Al3Lu9O2S [P-3m1]; SevenNet-l3i5 (machine-learned potential); average volume per atom: 21 A^3/atom
AlCuGaLiSe4 [Ama2]; DFT-PBEsol; average volume per atom: 22 A^3/atom
ordered AuInTe1.5S0.5 [C2]; PET-OMAD-S (machine-learned potential); average volume per atom: 30 A^3/atom
C3La2W2 [C2/m]; optPBE-vdW; average volume per atom: 17 A^3/atom
Cd4S5Sn [I4/mmm]; MACE-MPA-0 (machine-learned potential); average volume per atom: 22 A^3/atom
Al7NiRh2Ru4 [C2/m]; PET-OMat-S (machine-learned potential); average volume per atom: 13 A^3/atom
LaPd2 [Fd-3m]; hybrid DFT (HSE06); average volume per atom: 20 A^3/atom
IrCo3Ni [Imm2], -1% biaxial strain in the (010) plane; PET-OMat-S (machine-learned potential); average volume per atom: 12 A^3/atom
CsCuSe [P63/mmc]; hybrid DFT (HSE06); average volume per atom: 29 A^3/atom
CuPPt5 [P4/mmm], [100] axis strained uniaxially by -1.2%; DFT-PBEsol; average volume per atom: 15 A^3/atom
C2GaNb3 [P63/mmc]; hybrid DFT (HSE06); average volume per atom: 13 A^3/atom
BiLa2Te2Y [Imm2], [001] axis strained uniaxially by -2.4%; DFT-PBEsol; average volume per atom: 32 A^3/atom
Np2Rh2Sn [P4/mbm]; DFT (r2SCAN); average volume per atom: 21 A^3/atom
BrCN [P4/nmm]; HSE06+D3; average volume per atom: 25 A^3/atom
PdSn3Sr [I4mm]; r2SCAN+rVV10+SOC; average volume per atom: 26 A^3/atom [lab value: volume = 25.77 Å³/atom (diffraction)]
CCr6Se2 [C2/m]; DFT (r2SCAN); average volume per atom: 12 A^3/atom
Hg7Pt [Fm-3m]; MACE-MPA-0 (machine-learned potential); average volume per atom: 23 A^3/atom
Bi4SnTe4 [C2/m]; DFT (r2SCAN); average volume per atom: 36 A^3/atom
CoCu [P-3m1]; DFT (LDA); average volume per atom: 10 A^3/atom
C4H9PO4S [Pc]; r2SCAN+rVV10; average volume per atom: 11 A^3/atom
Al3Mn2Ru [P4/mmm]; DFT-PBEsol; average volume per atom: 13 A^3/atom
Li3AsSSe3 [Cm], Cm order with 50% unlike pairs; DFT (r2SCAN); average volume per atom: 23 A^3/atom
Ba2I6Sr [P-62m], [11-20] axis strained uniaxially by -1.6%; DFT (r2SCAN); average volume per atom: 41 A^3/atom
Ta3Pd2PtIn3 [P-62m]; DFT-PBEsol; average volume per atom: 17 A^3/atom